PBEsol run on NiCoRhRu in Pm, periodic 1/1 multilayer finished: calculated band gap = 0.00 eV
HSE06 run on Sb₂Se₂Te, atomically thin sheet, bilayer, 0° twist, Se atop Te finished: calculated lowest direct bandgap = 0.901 eV
PBE run on SnGeC₂ in P6₃mc finished: V/N = 14.3 Å3/atom
PBE run on Ba2F2IBr in P21/m, 2 + 2 superlattice finished: average ε∞ = 3.420, static refractive index n(0) averaged over directions = 1.849
PBE run on InTlCu₂S₄ in I4̄ finished: crystallographic density Dx = 5.311 g cm⁻³, mean NN distance = 2.388 Å, lattice parameter a = 5.630 Å, unit-cell edge length c = 11.33 Å, average distance from S to its 4 nearest neighbors = 2.450 Å
MACE-MPA-0 (machine-learned potential) run on Co₂CuMgN in P4/mmm, periodic 2/2 multilayer finished: formation enthalpy = 0.20 eV atom⁻¹
r2SCAN run on SrBaCl₄ in P4/mmm, periodic 1/1 multilayer finished: V/N = 30.7 Å3/atom
PW91+SOC run on SnCsBrI₂ perovskite in P4/mmm (remark: doubtful: the gap is so narrow that the bands may be crossed or inverted) finished: calculated band gap = 0.13 eV [measured: SnCsBrI2 (phase not stated): optical gap = 1.37 eV (Tauc plot)]
PBE run on ZnCd₃S₂Se₂ in Pm finished: average distance from Se to its 4 nearest neighbors = 2.624 Å
PBEsol run on TiHfGe₂ in Pmma finished: DOS within ~0.4 eV of EF = 0.539 states/eV per atom
r2SCAN run on zinc silicon nitride in P3m1 finished: calculated band gap = 1.00 eV
r2SCAN run on WMoO₆ in P4mm, periodic 1/1 multilayer finished: crystallographic density Dx = 5.553 g cm⁻³, mean NN distance = 1.804 Å, lattice parameter a = 5.277 Å, unit-cell edge length c = 4.036 Å, average distance from W to its 5 nearest neighbors = 1.862 Å, average distance from Mo to its 5 nearest neighbors = 1.853 Å
PBEsol run on SnPdAgCu in P2₁, periodic 2/2 multilayer finished: formation enthalpy = -0.20 eV atom⁻¹
r2SCAN+rVV10 run on GeBiSbTe4, sheet, two layers, parallel, Te over Ge (remark: doubtful) finished: valence band maximum below the vacuum level = 5.37 eV
PET-OMAD-S (machine-learned potential) run on BiNb₃TaAsP₂ in Pm, periodic 2/2 multilayer finished: formation enthalpy = -0.57 eV atom⁻¹
PET-MAD-S 1.6 (machine-learned potential) run on Ge2N2O in Cmc21 finished: V/N = 13.8 Å3/atom [measured: volume = 13.68 Å³/atom (diffraction)]
PBE run on PtCu in P4/mmm, periodic 1/1 multilayer finished: crystallographic density Dx = 15.46 g cm⁻³, mean NN distance = 2.671 Å, lattice parameter a = 2.761 Å, unit-cell edge length c = 3.645 Å, average distance from Pt to its 12 nearest neighbors = 2.701 Å, average distance from Cu to its 12 nearest neighbors = 2.701 Å [measured: PtCu (hongshiite, R-3m): density = 15.75 g/cm³]
rev-vdW-DF2 run on Ge₂Sb₂S₅, atomically thin sheet, bilayer, 0° twist, S atop Sb finished: bilayer E_bind per unit area = 0.286 J/m^2
rev-vdW-DF2 run on plumbous bromide, atomically thin sheet, bilayer, parallel stacking, Br above subsurface Br finished: CBM depth below vacuum = 4.49 eV
LDA run on GeSb₂S₄, atomically thin sheet (remark: doubtful: it includes the strain energy of another functional's geometry) finished: formation enthalpy = -0.27 eV atom⁻¹
r2SCAN run on Zn₂HgCdS₂Se₂ in P3m1, periodic 1/1 multilayer finished: hole conductivity effective mass (directional harmonic mean) = 0.305 m₀
PBEsol run on Pb₄C₂SiGe in Pm, periodic 1/1 multilayer finished: formation enthalpy = 1.05 eV atom⁻¹
PBE run on CdMnAsI in P3m1 finished: formation enthalpy = -0.06 eV atom⁻¹
vdW-DF-cx run on SnAgY in P6₃mc finished: DOS within ~0.4 eV of EF = 0.209 states/eV per atom
PBE run on La₂SbF₂Cl in P4mm finished: V/N = 22.6 Å3/atom
PBEsol run on CoZr₂P in P2₁/m finished: DOS within ~0.4 eV of EF = 0.841 states/eV per atom
PBEsol run on Co₈RuPd in P2/m, periodic 1/1 multilayer finished: formation enthalpy = 0.10 eV atom⁻¹
PBEsol run on Zr₂SrBaO₆ in Fm3̄m finished: V/N = 14.4 Å3/atom
PBE run on PdPtTe₂Se₂ in P2/m, periodic 1/1 multilayer finished: DOS within ~0.4 eV of EF = 0.416 states/eV per atom
PET-OMat-S (machine-learned potential) run on PbGePAs in Cm finished: formation enthalpy = 0.12 eV atom⁻¹
PET-OMat-S (machine-learned potential) run on TiHfPb₂N₄ in Cm, periodic 1/1 multilayer finished: bulk modulus = 76 GPa
HSE06 run on MoSeTe, atomically thin sheet finished: calculated lowest direct bandgap = 1.923 eV